Computed values

crystal  space group  system  measured  theory  remark  result
Ni2In3  P-3m1, no. 164  -  volume 17.65 Å³/atom (diffraction)  PBEsol  -  mean atomic volume 17.3 Å³ per atom
Ge3Si5  Cmm2, no. 35  under uniaxial strain of +0.8% in the [010] direction  -  r2SCAN  -  ΔE vs. the undeformed cell 0.646 meV per atom; stress along the uniaxial loading direction (positive for tension) 1.275 GPa
NaLa2FeO6  R-3  +2% biaxial strain in the (11-20) plane  -  PBEsol  doubtful  me* 1.35 m_0
Al2AsSb  P-4m2, no. 115  under uniaxial strain of +1% in the [110] direction  -  PBE  -  mean atomic volume 27.0 Å³ per atom
MgGeP2  Pna21  -  -  MS2  doubtful  me* 0.44 m_0
Cu4AlGa3O8  P-3m1, no. 164  (0001) in-plane biaxial strain of +1.2%  -  PET-OMAD-S (machine-learned potential)  -  ΔE vs. the undeformed cell 2.748 meV per atom; average in-plane stress (σxx + σyy)/2 (tensile > 0) 3.360 GPa
CsRbHfF6  P3m1, no. 156  -  -  PBE0  -  calculated direct gap Eg,dir 10.31 eV
TiCo2Bi  Fm-3m, no. 225  -  -  PET-OMat-S (machine-learned potential)  -  mean atomic volume 15.1 Å³ per atom
L12 Ni3Ga  -  -  -  PBEsol  -  mean atomic volume 11.0 Å³ per atom
paraelectric CsH2PO4  -  shear strain of +3.38% between the [001] and [010] directions  -  LAK  doubtful  directionally averaged hole effective mass (harmonic mean) 5.548 m_0
ZrTiN2I2  Pmm2, no. 25  -  -  optB88-vdW  -  mean atomic volume 23.0 Å³ per atom
SiGeO4  P1, no. 1  under 4 GPa  -  PBE  -  directionally averaged hole effective mass (harmonic mean) 2.340 m_0
Nb2CuAl  Pmmm, no. 47  -  -  PET-MAD-S 1.6 (machine-learned potential)  -  min. optical phonon freq. at Γ (imag. as negative) 69.80 cm⁻¹
Zn3SSe2  Cmc21, no. 36  under biaxial strain of -4.5% in the (100) plane, other dimensions fixed  -  PBE  -  directionally averaged hole effective mass (harmonic mean) 0.379 m_0
La2ScNb  Pmm2, no. 25  -  -  PET-OMat-S (machine-learned potential)  without LO-TO splitting  highest-frequency Γ mode without LO–TO splitting 157 cm⁻¹
WVC2  Pmm2  +2.4% shear strain between [001] and [100]  -  PET-OMat-S (machine-learned potential)  -  ΔE vs. the undeformed cell 3.144 meV per atom; tangential stress 4.173 GPa
Ca3Mn2O7  Cmc21  -  -  r2SCAN  -  directionally averaged hole effective mass (harmonic mean) 2.755 m_0; maximum site-projected spin moment 2.759 μ_B
Al3N2P  P3m1  -  -  MACE-MPA-0 (machine-learned potential)  -  compression modulus 141 GPa
MgCr2O4  I41/amd, no. 141  under biaxial strain of +3% in the (001) plane, other dimensions fixed  -  r2SCAN  -  net spin moment 0.00 μB per atom
Cd2CuGeO4  Cm, no. 8  -  -  PBEsol  -  calculated band gap 0.00 eV
YTaO4  P-4m2, no. 115  -  YTaO4 (M fergusonite (monoclinic)): highest zone-centre phonon 825 cm⁻¹ (Raman-active modes only, Raman spectroscopy)  PBEsol  without LO-TO splitting  highest-frequency Γ mode without LO–TO splitting 670 cm⁻¹
MnGe4Se2Te3  I4mm, no. 107  under uniaxial strain of +1% in the [001] direction  -  PBE  -  a-axis lattice constant 4.127 Å; c-axis lattice parameter 29.72 Å; density 5.814 g/cm3; average distance from each atom to its closest neighbor 2.789 Å; shortest center-to-vertex distance in the Ge coordination polyhedron 2.618 Å; longest Ge–X distance (X = first-shell neighbor) 3.390 Å
Fe2Pt3Ni3  Pmm2, no. 25  -  -  PBEsol  -  longest Pt–X distance (X = first-shell neighbor) 2.777 Å
HfZrTiN3  P3m1, no. 156  (0001) in-plane biaxial strain of -0.5%  -  PBEsol  -  a-axis lattice constant 3.120 Å; c-axis lattice parameter 7.672 Å; density 9.230 g/cm3; average distance from each atom to its closest neighbor 2.186 Å; shortest center-to-vertex distance in the Hf coordination polyhedron 2.211 Å; longest Hf–X distance (X = first-shell neighbor) 2.214 Å
HfSiC2  P63mc  +1.6% biaxial strain in the (0001) plane  -  HSE06  -  calculated band gap 2.09 eV
WMo2S6  Cm  -1.5% uniaxial strain along [010]  -  HSE06@PBE  -  calculated direct gap Eg,dir 1.831 eV
SnGe3  P-4m2, no. 115  (100) in-plane biaxial strain of +2%  -  optB88-vdW  -  calculated band gap 0.00 eV
MgCu2VO4  P-6m2, no. 187  -  -  PET-OMAD-S (machine-learned potential)  -  mean atomic volume 11.1 Å³ per atom
rock-salt TiN  Fm-3m  +3% biaxial strain in the (110) plane, other dimensions held  -  PBEsol  without LO-TO splitting  highest-frequency Γ mode without LO–TO splitting 488 cm⁻¹
CdHgS2  P3m1  -3.6% biaxial strain in the (10-10) plane, other dimensions held  -  PBEsol  -  min. optical phonon freq. at Γ (imag. as negative) 16.33 cm⁻¹
LiAgB2Si2  P-3m1, no. 164  -  -  PET-OMat-S (machine-learned potential)  -  stiffness matrix element C11 223.9 GPa; stiffness matrix element C12 119.7 GPa; stiffness matrix element C13 16.20 GPa; stiffness matrix element C33 103.2 GPa; stiffness matrix element C44 -86.82 GPa
BaK2S2  P-3m1, no. 164  under uniaxial strain of +0.5% in the [11-20] direction  -  PBEsol  -  average transverse strain -0.173 %